Simulation summary

DFT (LDA) predicts that polar orthorhombic ZrO$_2$ has a unit-cell edge length a of 5.219 Å, a lattice constant b of 5.024 Å, a unit cell dimension c of 5.037 Å, a theoretical density of 6.197 g/cm³, a ⟨d$_{NN}$⟩ of 2.059 Å and a shortest interatomic distance d$_{min}$ of 2.029 Å. As measured, ZrO2 (Pca21) has a = 5.26, b = 5.068, c = 5.077 Å (diffraction, on the paper's own axes). As measured, ZrO2 (monoclinic, P21/c) has a density of 5.7 g/cm³ (given as specific gravity).
DFT-PBEsol predicts that Mg$_8$Ge$_8$SN$_{15}$ (No. 1) has a unit-cell edge length a of 7.697 Å, a lattice constant b of 7.713 Å and a unit cell dimension c of 8.510 Å.
DFT-PBEsol predicts that P substituting for S in AsSbSTe2 (R3m) (1 in 7) has a unit-cell edge length a of 3.988 Å, a unit cell dimension c of 28.71 Å, a mean dopant–neighbour distance over the 6 closest atoms of 2.806 Å and a change in cell volume per atom of -0.301 %.
DFT-PBE gives the point defect I$_{Te}$ in ordered Zn$_{0.5}$Hg$_{0.5}$Se$_{0.5}$Te$_{0.5}$ (No. 25) (12.5% I) a unit-cell edge length a of 4.322 Å, a lattice constant b of 4.438 Å, a unit cell dimension c of 6.321 Å, a mean dopant–neighbour distance over the 4 closest atoms of 3.032 Å and a change in cell volume per atom of 1.736 %.
DFT (r2SCAN) gives Pb substituting for Hf in TiHfCN (R3m) (1 in 7) a unit-cell edge length a of 3.174 Å, a unit cell dimension c of 15.55 Å, a mean dopant–neighbour distance over the 6 closest atoms of 2.434 Å and a change in cell volume per atom of 3.161 %.
DFT-PBE gives ordered Cd$_{0.5}$Zn$_{0.5}$Se (No. 156) a unit-cell edge length a of 4.207 Å, a unit cell dimension c of 6.955 Å, a theoretical density of 5.230 g/cm³, a ⟨d$_{NN}$⟩ of 2.538 Å and a shortest interatomic distance d$_{min}$ of 2.483 Å.
r2SCAN+D3(BJ) predicts that Zn$_3$In$_2$S$_6$ (No. 156) has a unit-cell edge length a of 3.857 Å and a unit cell dimension c of 18.13 Å. Experiment gives it a = 3.87, c = 18.9 Å (X-ray diffraction).
DFT (r2SCAN) predicts that ordered InP$_{0.25}$As$_{0.25}$Sb$_{0.5}$ (No. 82) has a unit-cell edge length a of 6.321 Å and a unit cell dimension c of 12.37 Å.
DFT (LDA) gives the point defect As$_{Ge}$ (site 6 of 7) in ordered Ge$_{0.875}$Sn$_{0.125}$ (No. 156) (1 in 28) a unit-cell edge length a of 4.071 Å, a unit cell dimension c of 13.26 Å, a mean dopant–neighbour distance over the 4 closest atoms of 2.524 Å and a change in cell volume per atom of 0.620 %.
DFT (LDA) predicts that Sc4Co7Ge6 (Im-3m) has a unit-cell edge length a of 7.660 Å. When it is measured, a = 7.85 Å (U4Re7Si6 type).
DFT (r2SCAN) gives ordered Hf$_{0.25}$Zr$_{0.75}$O$_2$ (No. 38) a unit-cell edge length a of 3.593 Å, a lattice constant b of 7.183 Å and a unit cell dimension c of 10.43 Å.
DFT (LDA) gives vanadium at the titanium position (site 2 of 2) in ordered Hf$_{0.25}$Ti$_{0.75}$O$_2$ (No. 21) (1 in 9) a unit-cell edge length a of 5.357 Å, a lattice constant b of 9.723 Å, a unit cell dimension c of 5.365 Å, a mean dopant–neighbour distance over the 6 closest atoms of 1.909 Å and a change in cell volume per atom of -0.514 %.